{"compound": "Se", "space_group": "Pmc21", "system": "at 4 GPa", "measured": "Se (P21/c) at ambient pressure: volume 28.47 Å³/atom (173 K, diffraction)", "method": "DFT (PBEsol)", "V/N [Å3/atom]": 21}
{"compound": "C16 Zr2Ni", "space_group": "I4/mcm", "system": "+1.6% biaxial strain in the (001) plane, other dimensions held", "measured": "unstrained Zr2Ni (I4/mcm): band gap 0 eV (a metal, no gap)", "method": "WC", "computed bandgap energy [eV]": 0.0}
{"compound": "TiWO5", "space_group": "I4mm", "system": "on the lattice of HfWO5", "method": "DFT (PBEsol)", "computed bandgap energy [eV]": 0.6}
{"compound": "MgSc2S4", "space_group": "Fd-3m", "system": "started as Fd-3m", "measured": "volume 21.43 Å³/atom (diffraction)", "method": "PET-OMat-S (machine-learned potential)", "V/N [Å3/atom]": 22}
{"compound": "Ag3Cu2NiSn2", "space_group": "Pmm2", "method": "DFT (PBEsol)", "remark": "without LO-TO splitting", "highest phonon wavenumber at q = 0 (without LO–TO splitting) [cm⁻¹]": 197}
{"compound": "La3TiAl2O9", "space_group": "Cmmm", "system": "+0.8% biaxial strain in the (001) plane", "method": "DFT (PBEsol)", "density of electronic states g(E) within roughly 0.4 eV on either side of the Fermi level [states/eV per atom]": 0.259, "spin polarization near the Fermi level [%]": 33.76, "max. atomic spin moment m_s [Bohr magnetons]": 0.625, "strain-induced change in total energy [meV atom⁻¹]": 1.442, "mean in-plane stress σ_∥ (positive = tensile) [GPa]": 2.859}
{"compound": "AlInGa6Sb8", "space_group": "F-43m", "system": "at 2 GPa", "method": "DFT (PBE)", "V/N [Å3/atom]": 30}
{"compound": "Zn2SnGeO6", "space_group": "R3", "system": "+1.6% biaxial strain in the (10-10) plane, other dimensions held", "method": "SevenNet-0 (machine-learned potential)", "strain-induced change in total energy [meV atom⁻¹]": 6.742, "mean in-plane stress σ_∥ (positive = tensile) [GPa]": 5.983}